{"compound": "rock-salt lithium chloride", "observed": "volume 17.00 Å³/atom (diffraction)", "method": "GGA-PBE", "volume [Å³/atom]": 17.0}
{"compound": "CsCl-type OsAl", "method": "LDA", "volume [Å³/atom]": 13.1}